Computed values

Formula & Space group & measured & Theory & Remark & Result \\
\hline
RbNaNiP2 & Cmcm & - & r2SCAN & - & calculated bandgap energy 0.8 eV \\
Na(PF6)Ar & F-43m & - & PBE & - & calculated bandgap energy 6.7 eV \\
lithium iron(III) oxide & I-42d & LiFeO2 (cubic, Fm-3m): formation enthalpy -769 kJ/mol (298 K) & PBE+U & - & formation energy -1.9 eV per atom \\
Sr2RhAs & Cmcm & - & r2SCAN & - & calculated bandgap energy 0.0 eV \\
Sr2Ni3Te2O12 & R3 & - & r2SCAN & the magnetic order is undecided & largest atom-resolved magnetic moment 1.61 μ_B; saturation magnetisation μ_0M_s 0.00 T; magnitude of the spin polarisation P at the Fermi energy 0.0 %; lowest energy among non-FM spin configurations, referenced to FM -1 meV per magnetic atom \\
Rb3YBr6 & P21/c & - & r²SCAN+rVV10 & - & formation energy -2.1 eV per atom \\
Na3WN3 & Cmc21 & Na3WN3 (Cc): formation enthalpy -358.7 kJ/mol, or -0.5311 eV/atom (high-temperature calorimetry) & r2SCAN & - & formation energy -0.6 eV per atom \\
Mg2BeN2 & P21/c & - & r2SCAN & - & volume per atom 11 Å3/atom \\
K2LiNbO4 & I-4 & - & r2SCAN & - & magnetic moment 0.0 μ_B/atom \\
TaMoTe2Se2 & P-3m1 & - & r²SCAN+rVV10 & - & formation energy -0.6 eV per atom \\
NdMg5Cu2 & Cmcm & - & r2SCAN & 4f moments left out & magnetic moment 0.0 μ_B/atom \\
sulvanite-type Cu3TaS4 & P-43m & Cu3TaS4 (P-43m): highest zone-centre phonon 413 cm⁻¹ (nanostructure, Raman) & PET-MAD, harmonic (on a structure that the potential relaxed and DFT didn't) & - & MLIP-predicted lowest ω_opt(Γ) (< 0 if imaginary) 74 cm⁻¹; highest zone-centre mode wavenumber from an ML force field neglecting LO/TO splitting 424 cm⁻¹; MLIP-predicted frequency of the softest cell-doubling mode (negative for an unstable mode) 42 cm⁻¹; largest imaginary phonon frequency from a machine-learning potential (given as negative, 0 if none) 0 cm⁻¹; maximum phonon frequency (machine-learning potential) 425 cm⁻¹; mean phonon frequency ⟨ω⟩ (MLIP) 202 cm⁻¹ \\
nickel(II) sulfide & F-43m & NiS (phase not stated): density 5.45 g/cm³, cohesive energy 797 kJ/mol (heats of formation) & r2SCAN & - & mass per unit volume 4.82 g/cc; E_coh per atom 4.22 eV per atom; electronic DOS g(EF) 0.957 per eV per atom \\
sodium chromate & P-3m1 & Na2CrO4 (Cmcm): volume 13.84 Å³/atom (diffraction) & r2SCAN & - & volume per atom 14 Å3/atom \\
K2Cu3CoS4 & C222 & - & r2SCAN & - & formation energy -0.7 eV per atom \\
TiCo3Si2 & P6/mmm & - & r2SCAN & - & volume per atom 12 Å3/atom \\
Y2FeO5 & C2 & - & r²SCAN+U & the magnetic order is undecided & largest atom-resolved magnetic moment 3.93 μ_B; saturation magnetisation μ_0M_s 0.00 T; lowest energy among non-FM spin configurations, referenced to FM -26 meV per magnetic atom \\
Rh5B & Cmcm & - & r2SCAN & - & mass per unit volume 11.57 g/cc; signed distance to the hull of all other phases (positive above) 50 meV/atom; E_coh per atom 5.67 eV per atom; electronic DOS g(EF) 1.34 per eV per atom \\
LuAuSb & P63/mmc & - & r2SCAN & - & volume per atom 24 Å3/atom \\
Cs3Co2O5 & Ama2 & - & r²SCAN+rVV10 & - & magnetic moment 0.1 μ_B/atom \\
KF3 & I4/mcm & - & r²SCAN+rVV10 & - & mass per unit volume 2.63 g/cc; signed distance to the hull of all other phases (positive above) 14 meV/atom; E_coh per atom 2.49 eV per atom \\
Ta2O3I4 & R3 & - & r2SCAN & - & calculated bandgap energy 2.0 eV \\
Rb3VBr3Cl2 & P63/mcm & - & r²SCAN+U & - & calculated lowest direct bandgap 3.18 eV \\
In3(PO4)2 & I-43d & - & an optimally tuned hybrid (PBE-based) & - & short-range HFX fraction αSR (tuned) 40.1 %; spatial spread of the Wannier orbital on which the hybrid functional is tuned 2.23 Å² \\